## Ti₂Cu₃ in I4/mmm
r²SCAN results
mean atomic volume: 13.6 Å³ per atom
experiment: volume = 13.77 Å³/atom (diffraction)

## Cs₂NaVO₄ in P2₁/m
r²SCAN results
mean atomic volume: 19.4 Å³ per atom
experiment: volume = 20.14 Å³/atom (diffraction)

## DyZnAl in P6₃/mmc
r²SCAN results
mean atomic volume: 20.5 Å³ per atom

## PbS₃ in Aea2
r2SCAN+rVV10 results
mean atomic volume: 24.5 Å³ per atom